DFT results

* RaPb2S3 (Immm, No. 71): r²SCAN+SOC spin-splitting energy ΔE (VB) 0.00 meV, valence-band spin-splitting coefficient α 0.00 eV Å, conduction-band spin splitting 0.00 meV, k-linear conduction-band spin-splitting coefficient 0.00 eV Å
* ordered AuGa1.5Al0.5 (P-4m2, No. 115): r2SCAN lightness (L*) 78, CIELAB a* (+ red, − green) 2, CIE b* -10, C* 10
* RbCuPdF5 (Imma, No. 74): r²SCAN+U mean Bader effective charge QB of Rb 0.93 e, mean Bader effective charge QB of Cu 1.47 e, mean Bader effective charge QB of Pd 1.10 e, mean Bader effective charge QB of F -0.70 e
* Cu3TaNbO8 (P1, No. 1): r2SCAN bulk modulus B 122 GPa
* Nb3Co5B2 (P4/mbm): r2SCAN plasma energy 2.29 eV, RMS Fermi velocity 2.02 ×10⁵ m/s, resistivity–mean free path product (ρλ) 22.6 ×10⁻¹⁶ Ω m², minimum plasma energy ħω_p 1.89 eV, highest plasma frequency ωp in any direction 2.93 eV, best-axis ρλ 14.9 ×10⁻¹⁶ Ω m²
* Rb2Cd2PoO6 (C2/m, No. 12): r2SCAN E_form -1.3 eV/atom
* Bi9Si6O26 (P1): r2SCAN atomic volume 14 Å3/atom
* Y2C2Se (C2/c, No. 15): r2SCAN mean imaginary part of the interband dielectric function from 800 to 2500 nm 22
* SrRuPdSn2 (P4/nmm, No. 129): r2SCAN Vzz(Sr) -1.01 ×10²¹ V/m², Sr-site field-gradient asymmetry parameter 0.00, magnitude of e²qQ/h at the Sr site 7.43 MHz, highest-frequency Sr NQR line 1.24 MHz, Vzz(Ru) 5.47 ×10²¹ V/m², Ru-site field-gradient asymmetry parameter 0.00
* Na4YNp3Se8 (R-3m, No. 166): r²SCAN+rVV10 μ_0M_s 0.33 T
* TlUSe2Cl (P21/m, No. 11): r²SCAN+rVV10 energy above the convex hull 29 meV atom⁻¹, crystal binding energy relative to isolated atoms 4.40 eV/atom, ρ_calc 6.73 g cm⁻³
* ordered In0.75Al0.25P (P-43m, No. 215): r²SCAN+SOC r2SCAN+SOC band gap 1.66 eV; vs experiment: In0.75Al0.25P (alloy, P63mc): band gap 2.05 eV (nanostructure, 300 K, cathodoluminescence)